First-principles data

tetragonal LaPdSn₂Si (I4mm)
functional: GGA-PBEsol
ΔE_f: -0.69 eV atom⁻¹

hexagonal PtNi₅ (P-6m2), +1.5% biaxial strain in (0001), no Poisson relaxation
functional: MEAM (force field)
E(ε) − E(0): 7.986 meV per atom
mean biaxial stress (tension positive): 6.849 GPa

orthorhombic BaO₂ (Immm)
functional: MS2
V/N: 18.5 Å³ per atom
lab value: BaO2 (I4/mmm): volume = 16.52 Å³/atom (diffraction)

trigonal VMoN (P31m), lattice parameters set to TiMoN values
functional: revTPSS
density of electronic states g(E) within roughly 0.2 eV on either side of the Fermi level: 0.827 states/eV per atom

Pd2NiSn (Fm-3m)
functional: GGA-PBEsol
remark: doubtful: the cell is unstable against strain in DFT
C11: 167.3 GPa
C12: 185.5 GPa
C44: 93.50 GPa

orthorhombic TaW₂ (Cmme)
functional: rMS-RPBEl
remark: doubtful: it includes the strain energy of another functional's geometry
ΔE_f: -0.04 eV atom⁻¹

monoclinic Y₂Co₂CSi₂ (C2/m), P = 1.5 GPa
functional: optB88-vdW
density of electronic states g(E) within roughly 0.2 eV on either side of the Fermi level: 0.624 states/eV per atom

Ca2Mg3La (P4/mmm)
functional: HSE06 hybrid DFT
theoretical electronic band gap: 0.00 eV

Zr3GeO8 (P-43m)
functional: MACE-MPA-0 (machine-learned potential)
remark: without LO-TO splitting
highest optical phonon frequency at Γ: 712 cm⁻¹

rhombohedral Y₃S₂ (R-3m)
functional: HSE06 hybrid DFT
ΔE_f: -1.79 eV atom⁻¹

tetragonal Zr₃ScAu₄ (I4mm)
functional: HSE06 hybrid DFT
theoretical electronic band gap: 0.00 eV

LaCu4In (F-43m), +2% biaxial strain in the (001) plane
functional: r2SCAN meta-GGA
V/N: 16.9 Å³ per atom

monoclinic BaSr₄N₂Te₂ (C2/m)
functional: MS-B86bl
theoretical direct gap E_g,dir: 1.100 eV

monoclinic Cd₂Zn₂Se₃Te (Cm)
functional: r2SCAN meta-GGA
ΔE_f: -0.73 eV atom⁻¹

monoclinic Sn₂O₃ (P2₁/c)
functional: r2SCAN meta-GGA
V/N: 14.0 Å³ per atom

orthorhombic SrMnSnSb (Cmcm)
functional: HSE06 hybrid DFT
theoretical electronic band gap: 0.00 eV

hexagonal TiAgIn (P6₃/mmc)
functional: r2SCAN+rVV10
ΔE_f: -0.07 eV atom⁻¹

tetragonal Au₂CuPS₄ (I-4)
functional: GGA-PBEsol
ΔE_f: -0.10 eV atom⁻¹

Au2AgZn (P4/mmm)
functional: AM05
V/N: 16.0 Å³ per atom

orthorhombic Ga₂Al₂N₃As (Cmm2)
functional: GGA-PBEsol
theoretical electronic band gap: 0.00 eV

rhombohedral NiTe (R-3m)
functional: rVV10
lowest zone-centre optic mode frequency (negative when imaginary): 67.95 cm⁻¹

1T-PtS2 (P-3m1), +3% biaxial strain in the (10-10) plane, other dimensions held
functional: rVV10
lowest zone-centre optic mode frequency (negative when imaginary): 260.3 cm⁻¹

tetragonal Pd₂AuZn₃ (P4/mmm), biaxially strained by +1% in the (001) plane
functional: HSE06 hybrid DFT
theoretical electronic band gap: 0.00 eV

rhombohedral CaY₂Al₉ (R-3m)
functional: r2SCAN meta-GGA
mass density: 3.221 g/cm3
mean distance to the closest neighbouring atom: 2.833 angstrom
lattice parameter a: 5.601 angstrom
c lattice constant: 26.23 angstrom
⟨d_NN⟩ (Ca site, 20-fold coordination): 3.485 angstrom